When NiAl2O4 in Fd-3m is calculated with PET-OMat-S (machine-learned potential), the atomic volume is 9.7 Å³ per atom.
When monoclinic Ge1 N8 Si2 Sn3 in Pm, No. 6 is calculated with DFT-PBEsol, the atomic volume is 13.4 Å³ per atom.
When orthorhombic Cd1 F8 Mg3 in Cmmm, No. 65 is calculated with DFT-PBEsol, the atomic volume is 12.0 Å³ per atom.
We ran PET-OMAD-S+D3(BJ) (machine-learned potential) on Cd5S4Se in R3m and found that its atomic volume is 24.6 Å³ per atom.
When orthorhombic Ag1 Co1 Cu3 in Imm2, No. 44 is calculated with PET-OMat-S (machine-learned potential), the atomic volume is 12.9 Å³ per atom.
We ran DFT-PBEsol on Na2ClF in P4/mmm and found that its atomic volume is 18.1 Å³ per atom.
In the lab, BN (F-43m) shows a volume of 5.91 Å³/atom (diffraction). We ran DFT-PBE on w-BN in P63mc and found that its atomic volume is 6.0 Å³ per atom.
When monoclinic N5 Sc4 Y1 in C2/m, No. 12 is calculated with DFT-PBEsol, the atomic volume is 11.8 Å³ per atom.